{"formula": "ScAl₂N₃", "sg": "#186", "case": "sheared by +3.38% between the [1-100] and [11-20] axes", "xc": "r2SCAN", "remark": "without LO-TO splitting", "top zone-centre optical mode [cm⁻¹]": 840}
{"formula": "Ba₂ZrSnO₆", "sg": "#123", "case": "biaxial ε∥ = -0.5%, (001) plane", "xc": "rigid-ion Morse (force field)", "remark": "without LO-TO splitting", "top zone-centre optical mode [cm⁻¹]": 876}
{"formula": "PbHgI₄", "sg": "#166", "xc": "LDA", "remark": "without LO-TO splitting", "top zone-centre optical mode [cm⁻¹]": 134}
{"formula": "HfCo₂", "sg": "#227", "xc": "PBE", "remark": "without LO-TO splitting", "top zone-centre optical mode [cm⁻¹]": 316}
{"formula": "KAu₃O₂", "sg": "#164", "xc": "PBE", "remark": "without LO-TO splitting", "top zone-centre optical mode [cm⁻¹]": 524}
{"formula": "wurtzite gallium(III) nitride", "sg": "#186", "xc": "revPBE+D3(BJ)", "remark": "without LO-TO splitting", "top zone-centre optical mode [cm⁻¹]": 682, "lab value": "highest zone-centre phonon 692 cm⁻¹ (300 K, inelastic x-ray scattering)"}
{"formula": "K2ClBr", "sg": "R-3m", "case": "+1.5% biaxial strain in the (0001) plane", "xc": "PET-OMat-S (machine-learned potential)", "remark": "without LO-TO splitting", "top zone-centre optical mode [cm⁻¹]": 134}
{"formula": "Zn₃InAlO₆", "sg": "#160", "case": "under uniaxial strain of +2% in the [0001] direction", "xc": "PET-MAD-S 1.6 (machine-learned potential)", "remark": "without LO-TO splitting", "top zone-centre optical mode [cm⁻¹]": 689}
{"formula": "KLaTi₂O₆", "sg": "#225", "xc": "r2SCAN", "remark": "without LO-TO splitting", "top zone-centre optical mode [cm⁻¹]": 843}
{"formula": "MgCd2Zn2O5", "sg": "C2/m", "xc": "MACE-MPA-0 (machine-learned potential)", "remark": "without LO-TO splitting", "top zone-centre optical mode [cm⁻¹]": 467}
{"formula": "In₅AlSbPAs₄", "sg": "#6", "xc": "PET-OMat-S (machine-learned potential)", "remark": "without LO-TO splitting", "top zone-centre optical mode [cm⁻¹]": 333}
{"formula": "Al₃As₂Sb", "sg": "#44", "case": "under uniaxial strain of +2.4% in the [100] direction", "xc": "LDA", "remark": "without LO-TO splitting", "top zone-centre optical mode [cm⁻¹]": 356}
{"formula": "Sc2O3", "sg": "R-3c", "xc": "PBEsol", "remark": "without LO-TO splitting", "top zone-centre optical mode [cm⁻¹]": 638, "lab value": "Sc2O3 (Ia-3): highest zone-centre phonon 669 cm⁻¹ (powder, Raman)"}
{"formula": "InGaPAs", "sg": "Pmm2", "xc": "LDA", "remark": "without LO-TO splitting", "top zone-centre optical mode [cm⁻¹]": 329}
{"formula": "ordered Sn₀.₅Ge₀.₅O₂", "sg": "#65", "xc": "LDA", "remark": "without LO-TO splitting", "top zone-centre optical mode [cm⁻¹]": 796}
{"formula": "ordered Si₀.₁₂₅Ge₀.₈₇₅", "sg": "#156", "case": "under uniaxial strain of -1.5% in the [0001] direction", "xc": "LDA", "remark": "without LO-TO splitting", "top zone-centre optical mode [cm⁻¹]": 393}
{"formula": "SnO2", "sg": "P3121", "xc": "PBE", "remark": "without LO-TO splitting", "top zone-centre optical mode [cm⁻¹]": 753, "lab value": "SnO2 (rutile, P42/mnm): highest zone-centre phonon 779.5 cm⁻¹ (powder, 80 K, Raman spectroscopy)"}
{"formula": "Si₃C", "sg": "#115", "case": "biaxial ε∥ = +1.2%, (001) plane", "xc": "PBEsol", "remark": "without LO-TO splitting", "top zone-centre optical mode [cm⁻¹]": 612}
{"formula": "potassium dichloroargentate (KAgCl₂)", "sg": "#123", "xc": "PBEsol", "remark": "without LO-TO splitting", "top zone-centre optical mode [cm⁻¹]": 253}
{"formula": "Mg₂ZrTiO₆", "sg": "#225", "xc": "PBEsol", "remark": "without LO-TO splitting", "top zone-centre optical mode [cm⁻¹]": 924}
{"formula": "zinc(II) oxide (ZnO)", "sg": "#216", "case": "under uniaxial strain of -0.8% in the [111] direction", "xc": "PET-MAD-S 1.6+D3(BJ) (machine-learned potential)", "remark": "without LO-TO splitting", "top zone-centre optical mode [cm⁻¹]": 400, "lab value": "ZnO (P63mc): highest zone-centre phonon 552 cm⁻¹ (the silent B1 mode, at 10 K, by inelastic neutron scattering, on a single crystal)"}
{"formula": "rutile TiO2", "sg": "P42/mnm", "xc": "GFN1-xTB (tight binding)", "remark": "without LO-TO splitting", "top zone-centre optical mode [cm⁻¹]": 668, "lab value": "highest zone-centre phonon 826 cm⁻¹ (rutile, Raman)"}
{"formula": "Mg₂ZnO₃", "sg": "#164", "case": "biaxial ε∥ = +2%, (0001) plane", "xc": "rigid-ion Morse (force field)", "remark": "without LO-TO splitting", "top zone-centre optical mode [cm⁻¹]": 691}
{"formula": "zinc silicon nitride (ZnSiN₂)", "sg": "#156", "case": "at a pressure of 3 GPa", "xc": "PET-OMAD-S (machine-learned potential)", "remark": "without LO-TO splitting", "top zone-centre optical mode [cm⁻¹]": 1013}